DFT results

Task: estimate the PET-OMAD-S (machine-learned potential) result for Nb3W3Al2 [R32].
Answer: lowest optical phonon at the zone centre (negative if imaginary) 89.93 cm⁻¹

Task: estimate the DFT (PBE) result for RuTi [Pm-3m] (keeping the RuAl lattice).
Answer: density of states within about 0.2 eV of the Fermi level 0.252 states/eV per atom and mean Fermi velocity 7.610 10⁵ m/s

Task: estimate the PET-MAD-S 1.6 (machine-learned potential) result for rhombohedral tetraaluminium tricarbide.
Answer: volume 11.5 Å³ per atom
In experiments on it, the volume is 11.42 Å³/atom (diffraction).

Task: estimate the PET-MAD-S 1.6 (machine-learned potential) result for Cd2MgS2Se [I-4m2].
Answer: formation energy -1.08 eV per atom

Task: estimate the PBE+D3(BJ) result for Na4Cl3F [Pm-3m] (remark: doubtful: the cell and its end members may not have kept one structure).
Answer: energy of mixing from NaCl and NaF in the Fm-3m structure 82.79 meV/atom

Q: What does rev-vdW-DF2 give for carbon (C) [R-3m] (biaxially strained by -2.4% in the (0001) plane)?
A: The energy relative to the unstrained cell is 43.12 meV/atom and the mean in-plane stress, positive in tension is -33.20 GPa.

Task: estimate the r2SCAN meta-GGA result for WTiN [Pmn21].
Answer: density of states within about 0.2 eV of the Fermi level 0.481 states/eV per atom, shear modulus (Hill average) 149.2 GPa, Young's modulus (Hill average) 381.2 GPa, Drude plasma energy (mean over directions) 4.736 eV, resistivity times mean free path, ρλ (mean over directions) 10.80 10⁻¹⁶ Ω m² and Poisson's ratio (Hill average) 0.278

Task: estimate the GW (G0W0@PBE) result for rock-salt barium monoselenide (biaxially strained by -1% in the (001) plane).
Answer: calculated smallest direct gap 3.194 eV
Experimentally, unstrained BaSe (NaCl type, Fm-3m) has a smallest direct gap of 3.66 eV (single crystal, 2 K, direct gap at X point).

Task: estimate the DFT (PBEsol) result for NaAlSi [F-43m].
Answer: formation energy 0.09 eV per atom

Task: estimate the rSCAN result for lanthanum monotelluride (LaTe) [P6_3/mmc].
Answer: calculated band gap 0.00 eV
Measurements on LaTe (NaCl type, Fm-3m) find a band gap of 0 eV (a metal, no gap).

Q: What does PET-OMAD-S (machine-learned potential) give for BaAlGeH [P3m1] (remark: without LO-TO splitting)?
A: The highest zone-center phonon is 1229 cm⁻¹.
When BaAlGeH (P3m1) is measured, the highest zone-centre phonon is 1250 cm⁻¹ (powder, infrared and inelastic neutron scattering).

Task: estimate the DFT (PBEsol) result for RuNiSi4 [P4/mmm].
Answer: lowest optical phonon at the zone centre (negative if imaginary) 131.6 cm⁻¹

Q: What does PBE+D3 give for B1 lanthanum monoantimonide (remark: doubtful)?
A: The density of states within about 0.2 eV of the Fermi level is 0.150 states/eV per atom.

Q: What does DFT (PBEsol) give for 3C-carborundum [F-43m] (under uniaxial strain of -2% in the [110] direction)?
A: The Poisson's ratio (Hill average) is 0.181, the longitudinal speed of sound in a polycrystal is 12.20 km/s, the transverse speed of sound in a polycrystal is 7.613 km/s and the elastic Debye temperature is 1152 K.
When unstrained SiC (3C (β), F-43m) is measured, the Poisson's ratio is 0.14. When unstrained SiC (3C, F-43m) is measured, the Debye temperature is 1200 K (300 K). When unstrained SiC (cubic, F-43m) is measured, the longitudinal speed of sound is 11.2 km/s. When unstrained SiC (phase not stated) is measured, the transverse speed of sound is 7485 m/s (ceramic).

Q: What does r2SCAN meta-GGA give for yttrium hexaboride (YB6) [Pm-3m] (at a pressure of 2.5 GPa)?
A: The volume is 9.6 Å³ per atom.

Q: What does DFT (PBEsol) give for ordered Sc0.5In0.5N [P3m1]?
A: The shear modulus (Hill average) is 47.09 GPa, the Young's modulus (Hill average) is 127.0 GPa, the elastic constant C11 is 225.8 GPa, the elastic constant C12 is 125.0 GPa and the elastic constant C13 is 107.1 GPa.